lanthanum tungsten nitride (R3m)
functional: DFT-r2SCAN
theoretical density: 9.29 g/cm3
energy above the convex hull of competing phases: 17 meV/atom
cohesive energy per atom: 6.46 eV per atom

α-zirconium nitride chloride (Pmmn)
functional: GW (G0W0@r2SCAN)
computed bandgap energy: 3.15 eV
experiment: ZrNCl (R-3m): band gap 3.0 eV

lead chloride (Fm$\bar{3}$m)
functional: r2SCAN+rVV10
theoretical density: 5.48 g/cm3
energy above the convex hull of competing phases: 34 meV/atom
cohesive energy per atom: 3.34 eV per atom
experiment: PbCl2 (Pnma): density 5.872 g/cm³ (323 K), cohesive energy 2.7 eV per atom

Br$_2$Lu$_2$P (P$\bar{3}$m1)
functional: DFT-r2SCAN
lowest principal resistivity ρ$_{min}$ at 300 K (phonon scattering only): 19.75 μΩ cm
resistivity anisotropy ρ$_{max}$/ρ$_{min}$: 83.44
ρ$_{ph}$(77 K) from Ziman's formula with r2SCAN: 5.36 μΩ cm
phonon-limited temperature coefficient of resistivity α (r2SCAN, 300 K): 0.359 % per K
electron transport lifetime τ$_{tr}$ at 300 K (Drude model, r2SCAN): 13.5 fs
Drude plasma frequency calculated with r2SCAN: 3.51 eV

C$_2$La$_2$S (C2/m)
functional: DFT-PBEsol
magnetic moment: 0.00 μ_B/atom

rubidium calcium bromide (Pnma)
functional: r2SCAN+rVV10
remark: without LO-TO splitting
highest Γ-point phonon frequency: 221 cm^-1

FeOs$_4$Ru (P$\bar{6}$m2)
functional: DFT-r2SCAN
rms Fermi velocity: 5.10 10⁵ m/s

Fe3Ni2B4 (Immm)
functional: DFT-PBEsol
PBEsol orientation-averaged coefficient of linear thermal expansion α at 300 K in the full quasiharmonic approximation: 7.3 ×10⁻⁶ K⁻¹
magnitude ratio of negative to positive mode contributions to the CTE at 300 K (PBEsol): 2 %

HgLi$_2$SiTe$_4$ (I$\bar{4}$)
functional: DFT-r2SCAN
theoretical density: 5.02 g/cm3
energy above the convex hull of competing phases: -4 meV/atom
cohesive energy per atom: 2.72 eV per atom

hexagonal strontium aluminate (P6$_3$)
functional: GW (G0W0@r2SCAN)
computed bandgap energy: 7.19 eV
experiment: SrAl2O4 (P21): optical gap 6.5 eV (onset of fundamental absorption in VUV spectra)

PtScZn (Pnma)
functional: r2SCAN+rVV10, from the optical spectrum
plasma frequency of the conduction electrons: 4.00 eV

Ga$_3$In$_4$Se$_3$ (P$\bar{3}$), no spin
functional: r2SCAN+rVV10
theoretical density: 5.92 g/cm3
cohesive energy per atom: 3.15 eV per atom
electronic density of states at the Fermi level N(E$_F$): 0.138 per eV per atom

otavite (cadmium carbonate) (R$\bar{3}$c)
functional: DFT-HSE06
remark: without LO-TO splitting
highest Γ-point phonon frequency: 1444 cm^-1
experiment: highest zone-centre phonon 1393 cm⁻¹ (powder, Raman at ambient conditions)

hexagonal yttrium oxysulfide
functional: r2SCAN+rVV10
theoretical density: 4.93 g/cm3
energy above the convex hull of competing phases: -111 meV/atom
cohesive energy per atom: 7.06 eV per atom
experiment: density 4.9 g/cm³ (hexagonal)

massicot (lead(II) oxide), gap: HSE06, wavelength: 589, thickness: 500
functional: an independent-particle absorption spectrum (r2SCAN+rVV10, shifted to HSE06's gap)
remark: on HSE06's gap
α at λ = 589 nm: 0.00 per μm
photovoltaic efficiency limit for an absorber thickness of 500 nm: 2.2 %
index of refraction at 589 nm: 2.62
birefringence at 589 nm: 0.123
Abbe's number: 11.5
experiment: refractive index 2.61 (mineral optics), size of the birefringence 0.2 (massicot, at 671 nm, greatest minus least index, Li light)

BBeTi (Imma)
functional: DFT-PBE
magnetic moment: 0.00 μ_B/atom

Be$_2$Ge$_2$Zr (P$\bar{3}$m1)
functional: DFT-r2SCAN
magnetic moment: 0.00 μ_B/atom

AuI$_6$K$_2$Sc (P4/mmm)
functional: r2SCAN+rVV10
electron effective mass: 0.28 m0

MgPtTe (F$\bar{4}$3m)
functional: r2SCAN+rVV10
formation energy from the elements: -0.70 eV per atom

Cl$_2$CsTl (Fm$\bar{3}$m)
functional: DFT-r2SCAN
ε$_{inf}$: 3.70

GeN$_2$SnSr$_3$ (P2$_1$/m)
functional: DFT-PBEsol
theoretical density: 4.95 g/cm3
electronic density of states at the Fermi level N(E$_F$): 0.21 per eV per atom

Br$_2$Pb$_2$Se (P$\bar{3}$m1)
functional: r2SCAN+rVV10
ε(0): 36.2

Na$_2$O$_{20}$PSi$_2$Sr$_2$Ti$_4$V (P1)
functional: DFT-r2SCAN
atomic volume: 12.0 Å³/atom

lithium tetrachloroaluminate (I$\bar{4}$)
functional: r2SCAN+rVV10
magnetic moment: 0.00 μ_B/atom

C$_4$N$_4$PdZn (I$\bar{4}$m2)
functional: DFT-HSE06
computed bandgap energy: 4.52 eV

Al$_2$BeS$_4$ (I$\bar{4}$2m)
functional: r2SCAN, fully quasi-harmonic
mean linear thermal expansion coefficient at 300 K within the full quasi-harmonic approximation (r2SCAN): 5.8 ×10⁻⁶ K⁻¹

Hf$_4$N$_5$ (I4/m)
functional: DFT-r2SCAN
formation energy from the elements: -1.85 eV per atom

BNV$_3$ (Cmcm)
functional: DFT-r2SCAN
magnetic moment: 0.00 μ_B/atom

D023-Ga$_3$Zr
functional: DFT-r2SCAN
electrical resistivity due to phonon scattering at 300 K in the direction of highest conductivity, calculated with r²SCAN: 10.21 μΩ cm

CsSbSe$_2$ (C2/c)
functional: r2SCAN+rVV10
magnetic moment: 0.00 μ_B/atom

B$_2$LiO$_6$Ta (R$\bar{3}$)
functional: DFT-r2SCAN
magnetic moment: 0.00 μ_B/atom

SSeSi (I2$_1$2$_1$2$_1$)
functional: DD-r2SCANH with spin-orbit coupling
E$_g$^dir − E$_g$ (DD-r2SCANH): 0.05 eV